[r2SCAN meta-GGA] Co5Ta4Sb5 (space group I-4), Fe replacing Co (7-fold site), substituted fraction x = 1/10: cell length a = 9.273 Å, lattice constant c = 5.919 Å, mean dopant-site bond length (CN = 7) = 2.548 Å, per-atom volume change ΔV/V0 = 0.350 %
[r2SCAN meta-GGA] AgLa4Mg3 (space group P4/mmm), Pd replacing Ag, substituted fraction x = 1/4: cell length a = 3.937 Å, lattice constant c = 15.60 Å, mean dopant-site bond length (CN = 8) = 3.227 Å, per-atom volume change ΔV/V0 = -0.826 %
[HSE06 hybrid DFT] CuBaP2O7 (space group P-1): cell length a = 5.231 Å, unit-cell edge length b = 7.560 Å, lattice constant c = 7.610 Å
[r2SCAN meta-GGA] Sn2InBr5 (space group Fmmm), Pb replacing In, substituted fraction x = 1/4: cell length a = 11.79 Å, unit-cell edge length b = 11.86 Å, lattice constant c = 14.53 Å, mean dopant-site bond length (CN = 10) = 3.411 Å, per-atom volume change ΔV/V0 = -0.985 %
[r2SCAN meta-GGA] AgPt3 (space group P-6m2), Cu replacing Ag, substituted fraction x = 1/9: cell length a = 2.754 Å, lattice constant c = 9.478 Å, mean dopant-site bond length (CN = 12) = 2.774 Å, per-atom volume change ΔV/V0 = -0.792 %
[r2SCAN meta-GGA] Nb2SrKO6F (space group Immm): cell length a = 3.863 Å, unit-cell edge length b = 7.688 Å, lattice constant c = 22.39 Å [experiment: a = 3.86, b = 7.693, c = 22.22 Å (298 K, diffraction, on the paper's own axes)]
[r2SCAN meta-GGA] ZnNi14Ta (space group P4/mmm): cell length a = 5.000 Å, lattice constant c = 7.066 Å
[r2SCAN meta-GGA] NiAgCu2In8 (space group C222), Cd substituting for Cu (next to 8 In and 2 Ni), 1 in 6: cell length a = 5.362 Å, unit-cell edge length b = 9.523 Å, lattice constant c = 9.539 Å, mean dopant-site bond length (CN = 10) = 2.898 Å, per-atom volume change ΔV/V0 = 1.985 %